DFT results

Within LDA, Zr4Pd2O [Fd-3m, #227] is found to have a repulsion by spin fluctuations μₛ of 0.84.

Within r2SCAN, the YPdSn2 (041) surface [Cmcm, #63] is found to have a surface energy of 0.67 J/m².

YInO3 [R-3] (start: r²SCAN) was studied in GW (G0W0@r2SCAN), where its calculated band gap equals 5.06 eV. When YInO3 (P63cm) is measured, the band gap is 3.8 eV (powder, diffuse reflectance edge).

A neutral nitrogen vacancy in V3Ga2N [P4132, #213] was studied in r2SCAN, where its change of the net moment by a vacancy equals 0.00 μB.